Calculated properties

1. Ce₂AgAuGe₂ in P3m1, No. 156, m/n superlattice, m = 1, n = 1: r2SCAN meta-GGA net magnetic moment μ 0.33 μ_B/atom
2. TaMoMnGe in F-43m: GGA-PBEsol E_f -0.06 eV per atom
3. Ba₂MgCu₃Sb₂P₂ in Pm, No. 6, m/n superlattice, m = 2, n = 2: TASK density of states N(E) averaged over approximately EF ± 0.4 eV 0.188 states/eV per atom
4. Rb₂InGaAs₂H₂ in P3m1, No. 156, m/n superlattice, m = 1, n = 1: HSE06 hybrid DFT E_f -0.41 eV per atom
5. CoCu₃ in I4/mmm, No. 139: MACE-MPA-0 (machine-learned potential) E_f 0.17 eV per atom
6. BaCaSeTe in P2₁/m, No. 11: r2SCAN meta-GGA cell parameter a 7.974 Å, cell parameter along the b axis 4.590 Å, lattice constant c 7.986 Å, calculated density 4.623 g/cm3, avg. NN distance rNN 3.154 Å, lattice parameter β (conventional cell) 109.3 degrees
7. Rb₂ZrI₃Br₃ in R3̄m, No. 166, m/n superlattice, m = 2, n = 2: GGA-PBEsol calculated energy gap 1.80 eV
8. MoWCr₂Ni₂ in Pmma, No. 51, m/n superlattice, m = 2, n = 2: r²SCAN-L density of states N(E) averaged over approximately EF ± 0.4 eV 1.149 states/eV per atom
9. InGaAs₂ in P3m1, No. 156, m/n superlattice, m = 1, n = 1: MACE-MPA-0+D3(BJ) (machine-learned potential) Voigt–Reuss–Hill shear modulus 24.68 GPa, Hill-averaged Young's modulus 64.87 GPa, Poisson's ratio from the Hill-averaged bulk and shear moduli 0.314, estimated Vickers hardness (empirical correlation) 3.727 GPa, longitudinal wave velocity of the polycrystalline aggregate 4.124 km/s, polycrystalline shear wave velocity 2.147 km/s
10. YSn in Cmcm, No. 63: PET-MAD-S 1.6 (machine-learned potential) cell volume per atom 27.7 Å^3/atom
11. SrMg₂Au in Cmcm, No. 63: DFT-LDA calculated energy gap 0.00 eV
12. Ta₂NiRh in Pmm2, No. 25, m/n superlattice, m = 3, n = 3: r2SCAN meta-GGA average distance d_avg from Ni to the 12 nearest atoms 2.735 Å
13. Sr₂CuO₃ in Immm, No. 71: MACE-MPA-0 (machine-learned potential) E_f -2.22 eV per atom
14. Zr₂V₃W in R3̄m, No. 166: PET-OMat-S (machine-learned potential) B0 135 GPa
15. Al in Cmcm, No. 63: GGA-PBEsol calculated energy gap 0.00 eV; vs experiment: Al (phase not stated): band gap 0 eV (a metal, no gap)
16. ZrRh in Cmmm, No. 65: BEEF-vdW cell volume per atom 18.0 Å^3/atom; vs experiment: ZrRh (Pm-3m): volume 17.24 Å³/atom (diffraction)
17. MoWN₂ in P6̄m2, No. 187, m/n superlattice, m = 3, n = 3: GGA-PBEsol density of states N(E) averaged over approximately EF ± 0.4 eV 0.539 states/eV per atom
18. ZrSnS₂TeSe in Pm, No. 6, m/n superlattice, m = 1, n = 1: r²SCAN+D3(BJ) density of states N(E) averaged over approximately EF ± 0.4 eV 0.176 states/eV per atom
19. GeSeS in P4̄m2, No. 115, m/n superlattice, m = 2, n = 2: PET-OMat-S+D3(BJ) (machine-learned potential) B0 41 GPa
20. Nb5RuSi2 in P-4m2: MACE-MPA-0 (machine-learned potential) cell volume per atom 16.2 Å^3/atom
21. AlTe in P6₃/mmc, No. 194: HSE06 hybrid DFT cell volume per atom 24.7 Å^3/atom
22. NaTmS₂ in R3̄m, No. 166: PBEsol+SOC density of states N(E) averaged over approximately EF ± 0.4 eV 1.561 states/eV per atom, max. atomic spin moment ms 1.488 Bohr magnetons, maximum absolute local orbital moment 2.565 Bohr magnetons
23. Hf₄C₂TeSe in R3m, No. 160, m/n superlattice, m = 1, n = 1: GGA-PBEsol cell volume per atom 16.2 Å^3/atom
24. Fe3CoPt2 in P2/m: vdW-DF2 (remark: doubtful: it includes the strain energy of another functional's geometry) E_f 0.00 eV per atom